Formula & Space group & System & lab value & Functional & Remark & Result \\
\hline
lanthanum oxyselenide (La$_2$O$_2$Se) & P$\bar{3}$m1 & biaxial ε$_∥$ = -3%, (0001) plane & - & HSE06@PBE & - & calculated smallest direct gap 3.704 eV \\
zirconia (ZrO$_2$) & P4$_2$/nmc & biaxial ε$_∥$ = +1.5%, (110) plane & ZrO2 (tetragonal, P42/nmc): refractive index 2.05 (film, visible region, approximate); unstrained ZrO2 (tetragonal, P42/nmc): electronic permittivity 4.9 (average over directions) & DFT (PBE) & - & lowest optical phonon at the zone centre (negative if imaginary) 45.24 cm⁻¹; mean electronic relative permittivity 5.453; long-wavelength refractive index (mean over directions) 2.335 \\
niobium nitride (NbN) & Fm$\bar{3}$m & - & bulk modulus 319 GPa (on a polycrystal) & PET-MAD-S 1.6 (machine-learned potential) & - & bulk modulus 250 GPa \\
Zr9Nb & P-6m2 & at 10 GPa & - & DFT-LDA & - & density of states within about 0.2 eV of the Fermi level 1.188 states/eV per atom \\
NiNa$_2$O$_2$ & Immm & +3% strain applied along the [100] axis & - & DFT-LDA & - & energy relative to the unstrained cell 7.590 meV/atom; uniaxial stress, positive in tension 7.121 GPa \\
Ti3MoRuCo & P4mm & - & - & DFT (PBE) & - & magnetic moment 0.05 μB per atom \\
Zr$_5$SnN$_8$ & F$\bar{4}$3m & - & - & DFT (PBEsol) & doubtful: it includes the strain energy of another functional's geometry & formation energy -1.37 eV per atom \\
cesium graphite (CsC$_8$) & Fddd & - & CsC8 (phase not stated): formation enthalpy -84.5 kJ/mol, or -0.0973 eV/atom (from graphite and excess metal) & DFT (PBE) & - & formation energy -0.17 eV per atom \\